Calculated properties

Calculations on GaScO3 (space group I4/mcm) with r2SCAN meta-GGA yield a heat of formation of -2.12 eV atom⁻¹. Calculations on NbLaBa$_{2}$O$_{6}$ (space group C2/m) with r2SCAN meta-GGA yield a V/N of 16.2 Å³/atom. As measured, it has a volume of 16.10 Å³/atom (diffraction). Calculations on ordered CoGe$_{0.25}$Si$_{0.75}$ (space group R3) ((0001)-plane biaxial strain: +1.5%) with DFT (PBEsol) yield a theoretical band gap of 0.00 eV. With Tersoff (force field), we obtain for ordered Si$_{0.5}$Ge$_{0.5}$ (space group P3m1) (at 4 GPa) a lowest zone-center optical phonon frequency (negative if imaginary) of 78.72 cm-1. With DFT (PBE), we obtain for MnSrSi$_{2}$ (space group I4/mmm) a V/N of 21.4 Å³/atom. Calculations on TiLi3 (space group Pm-3m) with WC yield a lowest zone-center optical phonon frequency (negative if imaginary) of 187.2 cm-1. Calculations on Mn2STe (space group Cm) with PET-OMat-S (machine-learned potential) yield a V/N of 26.7 Å³/atom. With DFT (PBE), we obtain for AgRhBaAs$_{2}$ (space group I-4m2) ((001)-plane biaxial strain: +1.5%) a V/N of 22.9 Å³/atom. With DFT (PBEsol), we obtain for α-anhydrous cadmium sulfate a heat of formation of -1.44 eV atom⁻¹. Experiment gives it a formation enthalpy of -935 kJ/mol (298 K). Calculations on ordered LiTa$_{0.5}$Nb$_{0.5}$O$_{3}$ (space group R3) ((0001) plane strained biaxially by +2.4%, remaining dimensions unchanged) with DFT-LDA yield a hole effective mass (harmonic mean over directions) of 2.007 mₑ. Calculations on ordered MgSe$_{0.25}$Te$_{0.75}$ (space group P3m1) ((0001)-plane biaxial strain: +0.75%) with HSE06@PBE yield a theoretical direct gap E$_{g}$,dir of 2.714 eV. Calculations on MnCd$_{4}$Se$_{5}$ (space group R3m) (at 4 GPa) with MACE-MPA-0 (machine-learned potential) yield a V/N of 27.1 Å³/atom. Calculations on a two-dimensional (2D) nanosheet of Ga$_{4}$N$_{3}$Cl$_{3}$ (ε$_{xx}$ = +2%, other strain components zero, x ∥ shortest lattice vector) with DFT-LDA yield an electron band mass of 0.33 mₑ. With DFT (PBEsol), we obtain for ordered Sn$_{0.25}$Si$_{0.75}$ (space group Fmm2) ((010)-plane biaxial strain: -0.75%) a theoretical band gap of 0.00 eV. Calculations on CaB2SnO6 (space group R-3) with r2SCAN meta-GGA yield a crystallographic density D$_{x}$ of 4.147 g cm⁻³, a mean nearest-neighbour distance of 1.547 Å, a unit-cell edge length a of 4.878 Å, a c-axis lattice parameter of 16.11 Å and an average Ca-site bond length (6 nearest neighbors) of 2.379 Å. In the lab, it shows a density of 4.189 g/cm³ (nordenskiöldine, X-ray density from cell) and a = 4.86, c = 15.95 Å. Calculations on Ba2ZrTiO6 (space group Fm-3m) (+1.6% biaxial strain in the (110) plane, other dimensions held) with HSE06 hybrid DFT yield a theoretical direct gap E$_{g}$,dir of 3.756 eV. Calculations on CdGeO$_{2}$Br$_{2}$ (space group Pmm2) (in the CdGeO$_{2}$Cl$_{2}$ lattice) with PBE+D3(BJ) (remark: doubtful: the gap is so narrow that the bands may be crossed or inverted) yield a theoretical direct gap E$_{g}$,dir of 0.263 eV. With CHGNet 0.3.0 (machine-learned potential), we obtain for Si (elemental silicon) a bulk modulus K of 70 GPa. Experiment gives it a bulk modulus of 102 GPa (diamond structure, single crystal). Calculations on 4H-zinc monosulfide ((0001)-plane biaxial strain: +0.8%) with MACE-MPA-0+D3(BJ) (machine-learned potential) yield a V/N of 19.7 Å³/atom. In the lab, unstrained ZnS (4-layer polytype, P63mc) shows a volume of 19.81 Å³/atom (diffraction). With GFN1-xTB (tight binding), we obtain for rock-salt AgCl (space group Fm-3m) (+3% biaxial strain in the (110) plane, other dimensions held) a strain energy of 14.78 meV atom⁻¹ and an average in-plane stress (tensile positive) of 3.359 GPa. With DFT (PBE), we obtain for GaSr$_{3}$PO$_{7}$ (space group P6$_{3}$mc) a V/N of 16.6 Å³/atom. Calculations on GdCu6Zn2In4 (space group Immm) with PBE+U yield a heat of formation of -0.16 eV atom⁻¹. With PET-MAD-S 1.6+D3(BJ) (machine-learned potential), we obtain for ordered W$_{0.5}$Mo$_{0.5}$O$_{2}$ (space group P-6m2) (-0.5% uniaxial deformation along [1-100]) a strain energy of 0.306 meV atom⁻¹ and a σ (uniaxial, tension positive) of -2.026 GPa. Calculations on NbMoN2 (space group P-3m1) (+1% uniaxial strain along [0001]) with MACE-MPA-0 (machine-learned potential) yield a V/N of 10.5 Å³/atom.